Computed values

TaAl (Cmmm) by r²SCAN → root-mean-square Fermi velocity 7.16 10⁵ m/s, plasma frequency along a 4.42 eV, plasma frequency along b 5.02 eV, plasma frequency along c 6.16 eV
Ge1 S3 Si1 (P21/c, monoclinic), gap: HSE06, wavelength: 193, period: 100, width: 30, height: 300 by r²SCAN with the gap of HSE06, with independent particles → film's refractive index n at 193 nm 2.55, film's extinction coefficient k at 193 nm 1.72
beta-LaSc3(BO3)4 by G0W0 with spin-orbit coupling → calculated band gap 7.8 eV
zinc-blende GaAs (F-43m) by r²SCAN+rVV10 → volume 23 Å³ per atom [lab value: volume = 22.59 Å³/atom (diffraction)]
B1 N1 Zr2 (Cmcm, orthorhombic) by phonons alone in r²SCAN, at 300 K → mean free path of electrons at 300 K 7.0 nm, phonon-limited resistivity at 300 K 31.73 μΩ cm
B1 Ba3 O3 P1 (P63/mmc, hexagonal) by perturbation theory (r²SCAN) → electronic permittivity, as AMSET was given it 4.7
Nb3 Te2 (I4/mmm, tetragonal) by r²SCAN+rVV10 → mean linear thermal expansion at 300 K in the full quasi-harmonic approximation by r2SCAN 10.3 10⁻⁶/K, lowest thermal expansion in any direction at 300 K by r2SCAN 8.0 10⁻⁶/K, highest thermal expansion in any direction at 300 K by r2SCAN 10.4 10⁻⁶/K
O7 Rh2 Sr3 (I4/mmm, tetragonal) by r²SCAN → width of the hyperbolic range of photon energy 0.68 eV, chroma C* 5, lightness L* 59, redness a* -4, yellowness b* 3, least plasma energy over polarisations 0.29 eV
La2 O4 Zn1 (Cmce, orthorhombic) by r²SCAN → electronic permittivity by r2SCAN 4.72
Ba1 La1 Mg1 O6 Ru1 (R3, rhombohedral), (10-14)-oriented surface by r²SCAN (remark: may be polar) → surface energy 1.3 J/m²
Ag1 La1 O2 (R-3m, rhombohedral) by r²SCAN → energy of formation -2.4 eV per atom
inverse Heusler Mn2RuSi by PBEsol → phonon-limited resistivity at 300 K along the best direction 26.19 μΩ cm
MgHgTe2 (I-42d), wavelength: 355, thickness: 2000, diameter: 80, bias: 5, gap: HSE06, bands: semilocal by HSE06, with r²SCAN's spin-orbit correction → calculated band gap in the photodiode 1.31 eV
Dy1 Pd12 Th3 (P4/mmm, tetragonal) by r²SCAN → density 12.28 g/cm³, energy above competing phases 3 meV/atom, states at Fermi level 0.08 per eV per atom
CaZnSiO4·H2O (Cc) by Boltzmann equation in r²SCAN → share of the lattice thermal conductivity that is tunnelling between modes at 300 K by the Boltzmann equation in r2SCAN 8.00 %, ratio of the best direction's lattice thermal conductivity to the worst's at 300 K by the Boltzmann equation in r2SCAN 1.38, lattice thermal conductivity in its worst direction at 300 K by the Boltzmann equation in r2SCAN 3.60 W/(m K), mean width of the phonons, as a share of their frequency, at 300 K by the Boltzmann equation in r2SCAN 2.30 %, mean lattice thermal conductivity in r2SCAN at 300 K 4.4 W/(m K)
Ba2 O3 Zn1 (C2/c, monoclinic) by r²SCANh → energy of formation -2.5 eV per atom
Cd1 Cs1 Se3 Y1 (Cmcm, orthorhombic) by r²SCAN+rVV10 → density 5.09 g/cm³, energy above competing phases -7 meV/atom, cohesive energy 4.04 eV/atom [lab value: density = 5.114 g/cm³ (orthorhombic, 153 K, calculated from X-ray cell)]
LiGaTeS (Pna21), temperature: 300 by r²SCAN → lattice thermal conductivity along c at 300 K by the Boltzmann equation in r2SCAN 6.31 W/(m K)
Gd3 In1 O6 (R-3, rhombohedral) by Boltzmann equation in the hybrid HSE06 (remark: without scattering by spins) → ratio of the best direction's lattice thermal conductivity to the worst's at 300 K by the Boltzmann equation in HSE06 1.12, lattice thermal conductivity in HSE06 at 300 K in the worst direction 9.40 W/(m K), mean lattice thermal conductivity at 300 K by the Boltzmann equation in HSE06 10.19 W/(m K)
La1 Mg1 Nb1 O6 Sr1 (Pc, monoclinic) by r²SCAN → energy of formation -3.3 eV per atom
Mg2HgF6 (P-31m) by DD-RSH-CAM with spin-orbit coupling → calculated excess of the least direct gap over the band gap by DD-RSH-CAM 0.75 eV
Mo1 O3 Y1 (Pnma, orthorhombic), temperature: 300, mass of: Y, mass: 138.9 by Boltzmann equation in the hybrid HSE06, with Y's mass set to 138.9 (remark: without scattering by spins) → lattice thermal conductivity along b at 300 K by the Boltzmann equation in HSE06, with one element's mass changed 2.36 W/(m K), lattice thermal conductivity along c at 300 K by the Boltzmann equation in HSE06, with one element's mass changed 1.96 W/(m K)
F6 In1 Li1 Zn1 (P321, trigonal) by HSE06 → calculated band gap 6.6 eV
O4 Sn1 Zn2 (R-3, rhombohedral) by an independent-particle absorption spectrum (r²SCAN, shifted to HSE06's gap) → calculated height of the onset of absorption above the band gap 0.35 eV, birefringence at 589 nm 0.023, refractive index at 589 nm 1.94 [lab value: O4 Sn1 Zn2 (Fd-3m): refractive index = 2]